DFT results

In the lab, Si0.5Ge0.5 (diamond-type random alloy, Fd-3m) shows a highest zone-centre phonon of 490 cm⁻¹ (film, 300 K, Raman scattering). Within PBEsol, 2H-Si0.5Ge0.5 ((11-20)-plane biaxial strain: -2.4%) (remark: without LO-TO splitting) is found to have a highest optical phonon frequency at Γ of 426 cm-1.
MnP2FeO6 (R3, No. 146) ((0001)-plane biaxial strain: -0.5%) was studied in MACE-MPA-0 (machine-learned potential) (remark: doubtful: it relaxed to a cell whose proportions differ from the given one's by over 8%), where its atomic volume equals 19 A^3/atom.
Al2NP (P4/mmm, No. 123) was studied in PET-MAD-S 1.6 (machine-learned potential), where its formation enthalpy equals -0.3 eV per atom.
AlB3N4 (Imm2, No. 44) (1 GPa) was studied in PBEsol+D3(BJ), where its atomic volume equals 9 A^3/atom.
Within PBE, YSc2AlN4 (yttrium scandium aluminum nitride) (C2/m, No. 12) ((100)-plane biaxial strain: -2%) is found to have an E_strained − E_unstrained of 13.10 meV/atom and a direction-averaged in-plane stress σ_ip (positive for tension) of -9.088 GPa.
Within PBEsol, ZnMgH2F2 (Cmmm, No. 65) is found to have a formation enthalpy of -1.5 eV per atom.
Within revPBE, Cd3Al (P-6m2) (on the lattice of In3Al) (remark: doubtful) is found to have a density of electronic states g(E) within roughly 0.2 eV on either side of the Fermi level of 0.384 states/eV per atom and an average Fermi velocity of 11.24 10⁵ m/s.
As measured, NaCl (Fm-3m) has a highest zone-centre phonon of 164 cm⁻¹ (film, far-infrared transmission). Within r2SCAN, rock-salt NaCl (Fm-3m) (remark: without LO-TO splitting) is found to have a highest optical phonon frequency at Γ of 179 cm-1.
Within LDA, rocksalt AlP is found to have an atomic volume of 16 A^3/atom.
In experiments on SnO (P4/nmm), the formation enthalpy is -68.4 kcal/mol (single crystal, 298 K). Within r2SCAN, SnO (tin oxide) (Cmce, No. 64) (remark: doubtful: it includes the strain energy of another functional's geometry) is found to have a formation enthalpy of -1.3 eV per atom.
Within rSCAN, KSrVO4 (potassium strontium vanadium oxide) (Pnma, No. 62) ((100)-plane biaxial strain: -3%) is found to have a theoretical minimum direct band gap of 4.114 eV.
Within PET-OMAD-S (machine-learned potential), ordered InP0.5Sb0.5 (P3m1, No. 156) is found to have a bulk modulus B_0 of 50 GPa.
HfZrVN3 (hafnium zirconium vanadium nitride) (Imm2, No. 44) ((001)-plane biaxial strain: +2%) was studied in PBE, where its magnetic moment equals 0.2 μB/atom.
Within CHGNet 0.3.0 (machine-learned potential), a 2D form of ordered Hf0.75Zr0.25Se2 (biaxial in-plane strain ε = +2.25%) is found to have an E_strained − E_unstrained of 3.975 meV/atom and an average in-plane stress σ_2D (+ tensile, − compressive) of 0.698 N/m.
Experimentally, unstrained LaCl3 (P63/m) has a highest zone-centre phonon of 217 cm⁻¹ (Raman scattering). hexagonal LaCl3 ((0001)-plane biaxial strain: -2.4%) was studied in PBEsol (remark: without LO-TO splitting), where its highest optical phonon frequency at Γ equals 260 cm-1.
In2AlAs2Sb (P3m1) (-1.6% biaxial strain in the (0001) plane) was studied in r2SCAN, where its lowest optical phonon frequency at Γ (imaginary shown as negative) equals 33.95 cm-1.
Within MEAM (force field), Mn3Co2Ni (P4/mmm) is found to have a second-order elastic constant C11 of 137.7 GPa, a second-order elastic constant C12 of 204.9 GPa, a second-order elastic constant C13 of 162.0 GPa, a second-order elastic constant C33 of 199.1 GPa and a second-order elastic constant C44 of 90.92 GPa.
Experimentally, MnRuAs (P-62m) has a volume of 14.76 Å³/atom (diffraction). Within PBEsol, MnRuAs (manganese ruthenium arsenide) (P-62m, No. 189) is found to have an atomic volume of 14 A^3/atom.
As measured, unstrained SnSe (orthorhombic layered, Pnma) has a smallest direct gap of 1.06 eV (single crystal, 300 K, spectroscopic ellipsometry). alpha-SnSe (Pnma) (+1.5% shear strain between [001] and [100]) was studied in rev-vdW-DF2, where its theoretical minimum direct band gap equals 0.721 eV.
KSbN2O8 (R-3) (-1.5% biaxial strain in the (0001) plane) was studied in PET-OMat-S (machine-learned potential), where its E_strained − E_unstrained equals 2.367 meV/atom and its direction-averaged in-plane stress σ_ip (positive for tension) equals -2.094 GPa.
Within LDA, the Fe-Zn compound FeZn (Pm-3m, No. 221) is found to have a density of electronic states g(E) within roughly 0.2 eV on either side of the Fermi level of 1.003 states/eV per atom, an average Fermi velocity of 2.741 10⁵ m/s, a spin polarization around the Fermi energy of -70.87 % and a maximum local spin moment of 1.812 μB.
Within PBEsol, HfZrO4 (P-4m2) (at 9 GPa) is found to have an a-axis length of 3.527 Å, a lattice constant c of 5.059 Å, a crystal density of 8.803 g/cm^3, a mean nearest-neighbour distance of 2.059 Å, a smallest first-neighbour distance of oxygen of 2.054 Å and a longest center-to-vertex distance in the O coordination polyhedron of 2.064 Å.
ReO3-type ScF3 was studied in GW (G0W0@PBE), where its theoretical band gap E_g equals 10.9 eV.
CsBaVF7 (cesium barium vanadium fluoride) (Cmcm, No. 63) was studied in r2SCAN, where its maximum local spin moment equals 1.000 μB.
ZnSiN2 (R-3m, No. 166) was studied in PBE, where its a-axis length equals 2.844 Å, its lattice constant c equals 15.09 Å, its crystal density equals 5.727 g/cm^3, its mean nearest-neighbour distance equals 2.003 Å, its smallest first-neighbour distance of silicon equals 1.928 Å and its longest center-to-vertex distance in the Si coordination polyhedron equals 1.928 Å.
WMoSi (tungsten molybdenum silicide) (P3m1, No. 156) was studied in PET-OMat-S (machine-learned potential), where its formation enthalpy equals 0.2 eV per atom.
PbSi2C2Sn (P3m1, No. 156) ((0001)-plane biaxial strain: +0.75%) was studied in rev-vdW-DF2, where its density of electronic states g(E) within roughly 0.2 eV on either side of the Fermi level equals 0.297 states/eV per atom, its E_strained − E_unstrained equals 1.959 meV/atom and its direction-averaged in-plane stress σ_ip (positive for tension) equals 2.458 GPa.
Ca2TiSnO6 (P4/mmm) was studied in PBE, where its theoretical minimum direct band gap equals 2.435 eV.
Within r2SCAN+rVV10, 2H-WSe2 (P6_3/mmc, No. 194) ((0001)-plane biaxial strain: -3%) is found to have an E_strained − E_unstrained of 30.02 meV/atom and a direction-averaged in-plane stress σ_ip (positive for tension) of -8.097 GPa.
GeZnO2 (P4mm, No. 99) (6 GPa) was studied in LDA, where its atomic volume equals 12 A^3/atom.
When unstrained BN (hexagonal layered (h-BN), P63/mmc) is measured, the highest zone-centre phonon is 1365 cm⁻¹ (powder, Raman spectroscopy). wurtzite BN (uniaxially strained by +0.5% along [0001]) was studied in PBE+D3(BJ) (remark: without LO-TO splitting), where its highest optical phonon frequency at Γ equals 1117 cm-1.
Within PET-OMAD-S (machine-learned potential), ZnIn2SnO6 (zinc indium tin oxide) (P-6m2, No. 187) (10 GPa) is found to have an atomic volume of 12 A^3/atom.